First-principles data

Fe$_{2}$PtNi$_{5}$ in Pmm2, no. 25
functional: PBEsol
magnetization M: 1.17 μB per atom

PdCo$_{2}$ in P$\bar{3}$m1, no. 164
functional: PW91
magnetization M: 1.26 μB per atom

full-Heusler Ni$_{2}$MnSn, -1.6% biaxial strain in the (111) plane
functional: BLYP
magnetization M: 0.97 μB per atom
observed: unstrained Ni2MnSn (Fm-3m): saturation moment per atom 1.02 μB

ReW₃S₅Se₃ in P3m1, No. 156
functional: optB88-vdW
magnetization M: 0.00 μB per atom

FePtPdNi in P2/m, no. 10
functional: LDA
magnetization M: 1.09 μB per atom

MoTiTe$_{4}$ in P4/mmm, no. 123, +1.5% biaxial strain in the (001) plane
functional: PBEsol
magnetization M: 0.41 μB per atom

Lu$_{2}$MnO$_{4}$ in P4/ncc, no. 130
functional: PBE+U
magnetization M: 0.00 μB per atom

pyrophanite (manganese titanate), +2% uniaxial strain along [0001], other dimensions held
functional: SCAN
magnetization M: 0.00 μB per atom

InVSe4 in P21/c, spins ferromagnetic
functional: HSE06
magnetization M: 0.34 μB per atom

VMoS2Te2 in P-6m2
functional: PBE+D3(BJ)
magnetization M: 0.08 μB per atom

Li$_{4}$AgFeO$_{4}$ in Aea2, no. 41
functional: PBE+U
magnetization M: 0.50 μB per atom

Co$_{3}$NiB$_{2}$ in Fmm2, no. 42
functional: PBEsol
magnetization M: 0.44 μB per atom

GdLuBr$_{6}$, isolated sheet
functional: HSE06
magnetization M: 0.88 μB per atom

ScBi$_{2}$FeO$_{6}$ in R3, no. 146, +1.5% uniaxial strain along [0001], other dimensions held
functional: HSEsol
remark: not the ground state
magnetization M: 0.50 μB per atom

Heusler MnFe$_{2}$Si, +2.4% uniaxial strain along [111]
functional: RPBE
magnetization M: 0.75 μB per atom
observed: unstrained MnFe2Si (Fm-3m): saturation moment per atom 0.525 μB (magnetization)

FeTaO$_{2}$Se$_{2}$ in P2/m, no. 10, +1.5% uniaxial strain along [001]
functional: PBEsol
magnetization M: 0.00 μB per atom